Computed values

With DFT-HSE06, we obtain for PtTe2 (P-3m1) a DOS within ~0.4 eV of E<sub>F</sub> of 0.284 states/eV per atom.
Calculations on Zr<sub>2</sub>Sc<sub>4</sub>CoBi<sub>2</sub> (Amm2, orthorhombic) with DFT-PBEsol yield a DOS within ~0.4 eV of E<sub>F</sub> of 1.008 states/eV per atom.
Calculations on MgCdZn<sub>8</sub>Te<sub>10</sub> (P1, triclinic) with DFT-r2SCAN yield a unit-cell edge length a of 4.377 Å, a cell parameter along the b axis of 7.562 Å and a c-axis length of 18.12 Å.
With optPBE-vdW, we obtain for a neutral In interstitial in In5GaAs3Sb3 (P3m1) (36-atom cell, from the pure elements) (remark: doubtful: it includes the strain energy of another functional's geometry) a formation energy E<sub>f</sub> of 1.98 eV.
With DFT-r2SCAN, we obtain for K-site Na in K<sub>3</sub>Ir<sub>2</sub>O<sub>6</sub> (R-3, rhombohedral) (sublattice concentration 1/12) an energy of substitution of 0.37 eV.
With DFT-PBEsol, we obtain for a (10-10) thin film of Sc<sub>3</sub>Ga (~11 Å thick, outermost Sc replaced by Fe) a DOS within ~0.2 eV of E<sub>F</sub> of 1.161 states/eV per atom, a spin polarisation in the vicinity of the Fermi level of -7.13 % and a largest single-site spin moment (m<sub>max</sub>) of 2.576 μ_B.
With DFT-PBEsol, we obtain for Y6SbTe3S2 (C2/m) a lowest zone-center optical phonon frequency (negative if imaginary) of 62.52 cm⁻¹.
Calculations on the point defect Se_O (site 2 of 3) in RbSO2H (C2/m, #12) (substitution level 1/16) with SCAN0 yield a computed largest eigenvalue gap in the neighborhood of the Fermi level of 4.477 eV and a computed E<sub>LUMO</sub> − E<sub>HOMO</sub> of 4.477 eV.
Calculations on Pb substituting for Al (10-fold site) in LaMn4Al8 (C2/m) (1 in 16) with BEEF-vdW (remark: not the ground state) yield a DOS within ~0.4 eV of E<sub>F</sub> of 0.645 states/eV per atom, a spin polarisation in the vicinity of the Fermi level of -36.75 %, a total magnetization of the cell of 19.03 μ_B and a largest single-site spin moment (m<sub>max</sub>) of 2.564 μ_B.
Calculations on a (100) film of YPdBC (about 9 Å thick (on the ordered crystal's own axes)) with rev-vdW-DF2 yield a computed band gap E<sub>g</sub> of 0.00 eV.
Calculations on a neutral Hf vacancy defect (next to 3 Se and 3 Te) in a sheet of HfSeTe (supercell of 27 atoms) with r²SCAN+D3(BJ) (remark: doubtful) yield a work function Φ of 5.60 eV.
With vdW-DF3-opt2, we obtain for SnAu2InBi (P3m1) (remark: doubtful: it includes the strain energy of another functional's geometry) an E<sub>form</sub> of 0.00 eV per atom.
With HISS, we obtain for the (100) surface of FeCo<sub>2</sub>Pt (I-4m2, tetragonal) (slab thickness = 3.6 Å) a largest single-site spin moment (m<sub>max</sub>) of 3.495 μ_B.
Calculations on InSb3SeSTe4 (Pm) with rev-vdW-DF2 yield an E<sub>form</sub> of -0.20 eV per atom.
With DFT-r2SCAN, we obtain for the (010) surface of Zr2CrN3 (Immm) (6.7 Å film) (remark: doubtful) a surface energy γ of 1.36 J/m2.
Calculations on Mn-site Zn in MnGe<sub>2</sub> (I4/mcm, tetragonal) (sublattice concentration 1/8) with DFT (LDA) (remark: doubtful: the result may owe much to the strain of another method's geometry) yield a total magnetization of the cell of 8.72 μ_B and a largest single-site spin moment (m<sub>max</sub>) of 2.467 μ_B.
With DFT-HSE06, we obtain for the (11-20) surface of MgCo4Ga3 (R-3m) (4.0 Å film) a DOS within ~0.2 eV of E<sub>F</sub> of 0.241 states/eV per atom, a spin polarisation in the vicinity of the Fermi level of 15.37 % and a largest single-site spin moment (m<sub>max</sub>) of 1.960 μ_B.
With PET-MAD-S 1.6 (machine-learned potential), we obtain for Y-site Lu (next to 8 Mg and 6 Y) in SrMg<sub>5</sub>Y<sub>4</sub> (P4/mmm, tetragonal) (sublattice concentration 1/16) an energy of substitution of 0.12 eV.
With DFT-PBEsol, we obtain for Cu-site Be (site 1 of 5) in Cu<sub>2</sub>WO<sub>4</sub> (P-1, triclinic) (sublattice concentration 1/8) an energy of substitution of -2.15 eV.
Calculations on the (11-20) surface of RbBiF<sub>6</sub> (R-3, rhombohedral) (slab thickness = 11.7 Å) with TM (remark: doubtful: it includes the strain energy of another functional's geometry) yield a surface energy γ of 0.16 J/m2.
With DFT-r2SCAN, we obtain for CoB (Cmcm, orthorhombic) a cell volume per atom of 7.6 Å^3/atom. As measured, CoB (Pnma) has a volume of 7.86 Å³/atom (diffraction).
Calculations on BaAu<sub>2</sub>AlSn (Cmme, orthorhombic) with DFT-r2SCAN yield a unit-cell edge length a of 6.730 Å, a cell parameter along the b axis of 6.796 Å and a c-axis length of 10.70 Å.
With DFT (LDA), we obtain for As-site Ge in YFe<sub>4</sub>As<sub>2</sub> (P4<sub>2</sub>/mnm, tetragonal) (sublattice concentration 1/8) a DOS within ~0.4 eV of E<sub>F</sub> of 1.196 states/eV per atom, a spin polarisation in the vicinity of the Fermi level of -24.88 % and a largest single-site spin moment (m<sub>max</sub>) of 1.817 μ_B.
Calculations on Ca-site Zr in CaYS<sub>2</sub> (P6<sub>3</sub>/mmc, hexagonal) (sublattice concentration 1/8) with DFT-PBEsol (remark: doubtful: the average over energy may be far from the value at the Fermi level itself, and can even change the other way) yield a DOS within ~0.4 eV of E<sub>F</sub> of 0.352 states/eV per atom.